DFT results

formula & symmetry & case & method & remark & result & experiment \\
\hline
Ca3SiO & No. 62 & - & HSE06 hybrid DFT & - & computed min. direct gap 0.57 eV & band gap 0.87 eV (powder, diffuse reflectance) \\
Mo36N19 & No. 8 & - & r2SCAN meta-GGA & - & K0 316 GPa & - \\
ThTeS & Pnma & - & HSE06 hybrid DFT & - & computed min. direct gap 0.77 eV; computed fundamental gap including spin–orbit effects 0.52 eV & - \\
Cu2CdSiS4 & No. 62 & - & r2SCAN+rVV10 & - & mean atomic volume 19.1 Å³/atom & Cu2CdSiS4 (Pmn21): volume 19.24 Å³/atom (diffraction) \\
RbSbTeSe & R3m & - & r2SCAN+rVV10 & - & K0 34 GPa & - \\
(0 0 1) TaPt surface & No. 51 & - & DFT (PBEsol) & - & electron work function 5.19 eV & - \\
CaGe2O5 & No. 61 & - & r2SCAN meta-GGA & - & enthalpy of formation -2.20 eV per atom & - \\
KV2O5 & P21/m & - & DFT (PBEsol) & - & mean atomic volume 17.0 Å³/atom & - \\
(1 3 1) Rb3GdMgHfO6 surface & No. 5 & - & r2SCAN meta-GGA & - & surface energy σ 0.50 J/m² & - \\
(1 0 -1) Cu2Ga2GeSiS8 surface & No. 5 & - & the study of adsorption in HSE06 (starting from r2SCAN's structures) & - & CO adsorption energy (HSE06) -0.58 eV & - \\
ThSiS4 & I41/amd & - & r2SCAN meta-GGA & - & ρ 4.32 g cm⁻³; decomposition energy (negative if stable) 48 meV/atom; cohesive energy per atom 5.23 eV per atom & - \\
Hf4CdB6Bi & P3m1 & - & PBEsol, for its lowest face & - & γs 0.22 J/m²; work function 4.18 eV & - \\
MgMn2Si4O12 & No. 2 & - & r2SCAN+U+rVV10 & - & mean atomic volume 11.8 Å³/atom & - \\
Ti2GaGe2Sb & No. 63 & - & r2SCAN meta-GGA & - & G 80 GPa; elastic modulus 194 GPa & - \\
hexagonal diamond Si & - & compare: elements & DFT (PBEsol) & - & volume calculated with the PBEsol functional 20.03 Å³/atom; PBEsol formation energy 0.010 eV per atom & Si (Fd-3m): volume 20.02 Å³/atom (298 K, diffraction) \\
CaLu2HfSe6 & No. 12 & - & r2SCAN meta-GGA & - & net spin moment 0.00 μB/atom & - \\
Ba3Cu3Sc4O12 & No. 140 & - & r2SCAN+U & the magnetic order is undecided & maximum magnetic moment on an individual atom 0.62 μB; saturation magnetic polarisation Js 0.12 T; E(lowest non-FM order) − E(FM) 0.0 meV per magnetic atom & ordered moment 1 μB (tetragonal perovskite-derived 334 phase, powder, for Cu, 2 K, isothermal magnetization) \\
(1 1 3) Ti2Ni4Pd5Al surface & No. 123 & treated as non-magnetic & DFT-LDA & - & electron work function 5.20 eV & - \\
BaSn3O4 & No. 190 & - & r2SCANh & - & computed min. direct gap 2.47 eV; computed fundamental gap including spin–orbit effects 2.44 eV; ρ 5.96 g cm⁻³; decomposition energy (negative if stable) 122 meV/atom & - \\
MgSnO3 & No. 73 & - & HSE06 with spin-orbit coupling where it matters, over all directions & - & CBM effective mass 0.31 m₀ & - \\
Li5W3O11(OH) & No. 2 & - & r2SCAN meta-GGA & - & K0 35 GPa & - \\
Ge5Se4S & No. 12 & - & r2SCAN meta-GGA & - & computed VBM–CBM gap 0.00 eV & - \\
Rb3Sc2AlF12 & No. 2 & - & DD-r2SCANH with spin-orbit coupling & - & computed VBM–CBM gap 12.76 eV & - \\
Na2MoO4 & Pnma & - & r2SCAN+rVV10 & - & net spin moment 0.00 μB/atom & - \\
Be2TeSe & Pna21 & (320) surface & r2SCAN+rVV10 & - & surface energy σ 0.56 J/m² & - \\
cristobalite-type GeO2 & No. 92 & - & r2SCAN meta-GGA & - & mean atomic volume 14.7 Å³/atom & GeO2 (P42/mnm): volume 9.21 Å³/atom (diffraction) \\
Ca3Dy2Ge3O12 garnet & - & - & r2SCAN meta-GGA & - & G 53 GPa; elastic modulus 138 GPa & - \\
(0 1 0) TiSi39C40 surface & No. 8 & - & r2SCAN meta-GGA & - & VBM depth below vacuum 5.68 eV & - \\
Fe4BAs2 & No. 140 & compare: mixture & RPBE against the same mixture relaxed again & - & energy above the competing-phase mixture (RPBE) 77 meV/atom & - \\
Ba5BiMo4O8F21 & No. 1 & - & r2SCAN meta-GGA & - & G 21 GPa; elastic modulus 52 GPa & - \\
YNi2P2 & No. 139 & - & r2SCAN meta-GGA & - & enthalpy of formation -1.09 eV per atom & - \\
Cs3InTa2F14 & No. 11 & - & r2SCAN meta-GGA & - & self-trapping energy of the hole polaron 2.05 eV; ε_STH − ε_VBM 3.93 eV & - \\